| crystal | symmetry | case | theory | result | measured |
|---|---|---|---|---|---|
| monoclinic Ca2GaSe4 | P21/c, #14 | - | r2SCAN+rVV10 | formation energy -1.5 eV atom⁻¹ | - |
| scheelite-type sodium perrhenate | - | - | r2SCAN+rVV10 | formation energy -2.0 eV atom⁻¹ | formation enthalpy -1057 kJ/mol (evaluated thermochemical data) |
| orthorhombic BiMoO4 | Pnna, #52 | (011) face | r2SCAN meta-GGA | γ_surf 0.5 J/m2 | - |
| MgSn2O5 | Cmcm | - | HSE06 hybrid DFT | calculated bandgap 3.6 eV | - |
| La5Sb4S | R-3m | - | r2SCAN+rVV10 | mean atomic volume 33 Å3/atom | - |
| Na2CuIn2 | R-3m | - | r2SCAN meta-GGA | total magnetic moment per atom 0.0 μB per atom | - |
| trisodium oxybromide antiperovskite | - | - | r2SCAN meta-GGA | formation energy -1.6 eV atom⁻¹ | - |
| monoclinic Mg4PdAl3Cr4S16 | P2/m, #10 | - | HSE06 hybrid DFT | total magnetic moment per atom 0.0 μB per atom | - |
| Cu2ZnGeTe2S2 | C2 | - | r2SCAN+rVV10 | modulus of rigidity 31 GPa; elastic modulus (E) 81 GPa | - |
| hexagonal Zr4Ga2AlC6 | P63/mmc, #194 | ISPIN = 1 | r2SCAN meta-GGA | formation energy -0.5 eV atom⁻¹ | - |
| TaTe2Cl6 | P-1 | - | r2SCAN+rVV10 | formation energy -1.2 eV atom⁻¹ | - |
| tetragonal ordered Sn0.5Ge0.5S2 | I-4, #82 | - | r2SCAN+rVV10 | bulk modulus B 22 GPa | - |